- TiO2 in the anatase structure, -2% biaxially strained (001) film, I41/amd structure, axes as in the parent anatase cell, taking a ≤ b: PBEsol (remark: not checked against measurements) lattice constant a 3.694 Å, lattice constant b 3.694 Å, lattice constant c 9.869 Å, volume per formula unit 33.68 Å³
- wurtzite-type ZnO containing In at 12.5% of cation sites and charge-balancing cation vacancies at 6.25% of cation sites, zero pressure, one Zn39In6O48 SQS: PBEsol (remark: not checked against measurements) lattice constant a 3.289 Å, lattice constant c 5.157 Å
- Li2Sr3 [P42/mnm]: r2SCAN (remark: the structure isn't fully relaxed) lattice constant a 9.831 Å, lattice constant c 8.807 Å [measured: a = 9.628, c = 8.55 Å]
- RP-structured Sr2HfO4, (001) film coherently strained by 0% in plane, P42/ncm, undistorted RP cell frame with a ≤ b: PBEsol (remark: not checked against measurements) lattice constant a 4.111 Å, lattice constant b 4.111 Å, lattice constant c 12.450 Å, volume per formula unit 105.20 Å³, mean bond angle at the anions that join octahedra 170.1 degrees
- AlN with 27.1% cation-site Sc doping in the layered-hexagonal (h-BN-type) phase, layers held planar, in-plane lattice fixed to that of wurtzite (0001) at -1% biaxial strain, one Al35Sc13N48 special quasirandom structure: PBEsol (remark: not checked against measurements) lattice constant a 3.202 Å, lattice constant c 4.497 Å
- Pca2_1 ZrO2:(La,Gd) with 6.25% La and 6.25% Gd on the cation sublattice and 3.12% charge-compensating V_O on the O sublattice, zero pressure, one Zr28La2Gd2O62 SQS: PBEsol (remark: not checked against measurements; the polar phase is strongly distorted) lattice constant a 5.251 Å, lattice constant b 5.123 Å, lattice constant c 5.157 Å
- Pd5AlI2 [I4/mmm]: r2SCAN (remark: without dispersion, so weakly bound layers or chains may lie too far apart) lattice constant a 4.072 Å, lattice constant c 20.483 Å [measured: a = 4.034, c = 19.469 Å (tetragonal van der Waals layered, single crystal, 101 K, single-crystal X-ray diffraction)]
- polar orthorhombic (Pca21) Hf0.5Zr0.5O2 with Er on 6.25% of the cation sites and compensating vacancies on 1.56% of the O sites, (111) film, -2% biaxial strain, one Hf15Zr15Er2O63 SQS: r2SCAN (remark: not checked against measurements) lattice constant a 5.224 Å, lattice constant b 5.034 Å, lattice constant c 5.084 Å
- 25 cation% B-doped layered hexagonal AlN (buckling suppressed, dopants filling complete columns parallel to c), Al36B12N48 supercell, zero stress: LDA (remark: not checked against measurements) lattice constant a 3.175 Å, lattice constant c 4.056 Å
- cubic zincblende AlN having O on 12.5% of its anion sites and compensating vacancies on 4.17% of its cation sites, Al46N42O6 supercell, zero stress: LDA (remark: not checked against measurements) lattice constant a 4.335 Å
- wurtzite-type AlN with calcium substituted on 25% and tantalum on 12.5% of the cation sites, zero pressure, one Al30Ca12Ta6N48 SQS: LDA (remark: not checked against measurements) lattice constant a 3.297 Å, lattice constant c 5.083 Å
- wurtzite Ga0.75Sc0.25N with B on 12.5% of the cation sites, stress-free, one quasi-random Ga30Sc12B6N48 cell: r2SCAN (remark: not checked against measurements) lattice constant a 3.239 Å, lattice constant c 5.030 Å
- ScPdZn [Cmcm], axes a < c < b: r2SCAN lattice constant a 4.282 Å, lattice constant b 9.109 Å, lattice constant c 5.245 Å [measured: a = 4.295, b = 9.077, c = 5.279 Å (single crystal, single-crystal X-ray diffraction, on the paper's own axes)]
- perovskite-phase KTaO3, (001) epilayer with -2% biaxial strain, sp. gr. P4mm, pseudocubic a ≤ b: LDA (remark: not checked against measurements) lattice constant a 3.878 Å, lattice constant b 3.878 Å, lattice constant c 4.013 Å, volume per formula unit 60.36 Å³, mean bond angle at the anions that join octahedra 175.1 degrees
- wurtzite-type Al0.67Sc0.33N with zinc substituted on 2.08% and titanium on 2.08% of the cation sites, zero pressure, one Al30Sc16TiZnN48 SQS: PBEsol (remark: not checked against measurements) lattice constant a 3.278 Å, lattice constant c 4.965 Å
- Al0.83Sc0.17N with 2.08% cation-site Lu doping in the layered-hexagonal (h-BN-type) phase, layers held planar, zero pressure, one Al39Sc8LuN48 SQS: r²SCAN+rVV10 (remark: not checked against measurements) lattice constant a 3.374 Å, lattice constant c 4.227 Å